Computed values

[r2SCAN] Pb4Cd3S3Se4 (R3m, no. 160): heat of formation = -0.66 eV/atom
[PBEsol] Ni4FeRu (Pmmm, no. 47) (remark: doubtful): magneto-crystalline anisotropy energy per atom (positive values indicate an easy axis) = 0.043 meV per atom, Ku = 0.620 MJ/m³
[r²SCAN+D3(BJ)] ordered PtS1.6Se0.4 (P-3m1, no. 164), under an applied pressure of 0.5 GPa: calculated bandgap = 0.41 eV
[r2SCAN] karrooite (Ti2MgO5) (Cmcm, no. 63), under biaxial strain of -0.8% in the (010) plane: unit cell dimension a = 3.709 Å, lattice parameter b = 9.794 Å, cell parameter along the c axis = 9.923 Å, density = 3.686 g/cm³, mean nearest-neighbour (NN) spacing = 1.889 Å, shortest O nearest-neighbour distance = 1.814 Å; vs measured: Ti2MgO5 (Cmcm): a = 3.745, b = 9.749, c = 9.991 Å (powder XRD, on the paper's own axes); unstrained Ti2MgO5 (Cmcm): density 3.58 g/cm³
[BEEF-vdW] Kr (Fm-3m, no. 225): average volume per atom = 51.6 Å^3/atom
[PET-MAD-S 1.6 (machine-learned potential)] Hf4MoN4 (I4/m), on the lattice of Hf4ZrN4: modulus of rigidity (Hill average) = 106.5 GPa, modulus of elasticity (Hill average) = 268.4 GPa, elastic stiffness constant C11 = 317.1 GPa, elastic stiffness constant C12 = 149.8 GPa, elastic stiffness constant C13 = 74.05 GPa, elastic stiffness constant C33 = 456.6 GPa
[v2-sregTM] ZrTeSe4 (C2/m, no. 12), under biaxial strain of -3% in the (100) plane: CBM effective mass = 0.48 mₑ
[r2SCAN] Mg3Y3Au2Cu (P-62m), +2.4% biaxial strain in the (11-20) plane: electronic DOS in a window of about ±0.2 eV centered on the Fermi energy = 0.730 states/eV per atom, strain energy Es = 7.555 meV per atom, average in-plane stress (tensile positive) = 2.239 GPa
[r2SCAN] Pd2Ni2Fe7Re3 (P4mm, no. 99) (remark: doubtful): electronic DOS in a window of about ±0.4 eV centered on the Fermi energy = 0.853 states/eV per atom, spin polarisation near the Fermi level = -41.54 %, maximum spin magnetic moment on a single atom = 3.032 Bohr magnetons
[SevenNet-0 (machine-learned potential)] CoFe6Si (P4/mmm, no. 123): elastic stiffness constant C44 = 99.85 GPa, ν_VRH = 0.325, longitudinal sound speed in the polycrystalline material = 4.539 km/s, polycrystalline shear wave velocity = 2.310 km/s, elastic-constant Debye temperature TD = 343.4 K
[r2SCAN] SnPb3Se4 (I4/mmm, no. 139): average volume per atom = 29.0 Å^3/atom
[r²SCAN+D3(BJ)] Cu4Sb4Se3STe4 (Pm, no. 6), under biaxial strain of -3% in the (001) plane: unit cell dimension a = 6.927 Å, lattice parameter b = 4.008 Å, cell parameter along the c axis = 14.11 Å, density = 6.532 g/cm³, mean nearest-neighbour (NN) spacing = 2.648 Å, shortest Te nearest-neighbour distance = 2.586 Å